compound, symmetry, system, theory, volume [Å³ per atom], experiment
Pd, Fm-3m, at 10 GPa, GFN1-xTB (tight binding), 15, Pd (Fm-3m) at ambient pressure: volume 14.71 Å³/atom (diffraction)
diamond cubic silicon, -, -, PET-OMat-S (machine-learned potential), 20, volume 20.02 Å³/atom (diffraction)
HfZr2NbN4, "P-6m2, No. 187", -, DFT-r2SCAN, 12, -
MgZnO2, "R-3m, No. 166", biaxially strained by +4.5% in the (0001) plane, r2SCAN+D3(BJ), 10, -
HfZrTiN3, "I4mm, No. 107", -, PET-OMAD-S (machine-learned potential), 11, -
hexagonal-diamond germanium, "P63/mmc, No. 194", 6 GPa, DFT-PBE, 22, "Ge (Fd-3m) at ambient pressure: volume 22.64 Å³/atom (298 K, diffraction)"
rock-salt ScAs, Fm-3m, +2% biaxial strain in the (001) plane, DFT-PBE, 21, unstrained ScAs (Fm-3m): volume 20.39 Å³/atom (diffraction)
B1 sodium iodide, -, -, DFT-PBEsol, 33, volume 33.90 Å³/atom (diffraction)
Mg3STe2, "I-4m2, No. 119", -, PBEsol+D3, 29, -
SiC, P-6m2, -0.5% biaxial strain in the (0001) plane, DFT (LDA), 13, unstrained SiC (R3m): volume 10.34 Å³/atom (diffraction)
B2PSb, "R3m, No. 160", biaxially strained by +1% in the (0001) plane, rev-vdW-DF2, 15, -
Nb, Im-3m, at 8 GPa, PET-OMAD-S (machine-learned potential), 17, Nb (Im-3m) at ambient pressure: volume 18.56 Å³/atom (diffraction)
ZrTa3C4, "Pmmm, No. 47", -, DFT-PBEsol, 11, -
zinc-blende indium phosphide, -, biaxially strained by -0.5% in the (001) plane, DFT (LDA), 25, unstrained InP (F-43m): volume 25.41 Å³/atom (diffraction)
face-centered cubic gold, -, -, DFT (LDA), 17, "volume 16.88 Å³/atom (293 K, diffraction)"
hexagonal lithium phosphide, "P63/mmc, No. 194", biaxially strained by -2% in the (0001) plane, PBEsol+D3, 13, "unstrained Li3P (P63/mmc): volume 14.63 Å³/atom (167 K, diffraction)"
vacancy-ordered double perovskite cesium hexabromoplatinate, -, -, PET-OMat-S (machine-learned potential), 38, -
D022 VAl3, I4/mmm, +3% uniaxial strain along [110], PET-OMAD-S (machine-learned potential), 15, -
wurtzite GaN, P63mc, -, PET-OMat-S (machine-learned potential), 12, volume 11.52 Å³/atom (diffraction)
PbAl2C2, P-3m1, -, DFT-r2SCAN, 14, -
zinc-blende ZnS, F-43m, -0.75% uniaxial strain along [111], MACE-MPA-0 (machine-learned potential), 20, unstrained ZnS (F-43m): volume 19.78 Å³/atom (diffraction)
WGeC2, P-4m2, -, DFT-r2SCAN, 13, -
LaCu2, "P6/mmm, No. 191", +0.8% [0001] uniaxial strain, DFT (LDA), 19, unstrained LaCu2 (P6/mmm): volume 20.76 Å³/atom (diffraction)
rosiaite (lead metaantimonate), -, -, DFT-PBE, 15, volume 14.49 Å³/atom (diffraction)
gamma titanium aluminide, -, -1.6% [110] uniaxial strain, EAM (force field), 17, -
Sc3BTl, "Pm-3m, No. 221", -, DFT (LDA), 19, volume 18.47 Å³/atom (diffraction)
AlBP2, "P-4m2, No. 115", -, PET-MAD-S 1.6 (machine-learned potential), 16, -
AgCu2Ge, "Fm-3m, No. 225", -, MS2, 14, -
wurtzite ZnTe, P63mc, -, DFT-r2SCAN, 28, volume 27.59 Å³/atom (diffraction)
zinc-blende boron nitride, -, 2 GPa, non-SCC DFTB (tight binding), 6, BN (F-43m) at ambient pressure: volume 5.91 Å³/atom (diffraction)
rock-salt strontium telluride, -, -, DFT-PBEsol, 36, -
Sc2InAlN4, "Cmmm, No. 65", -, AM05, 11, -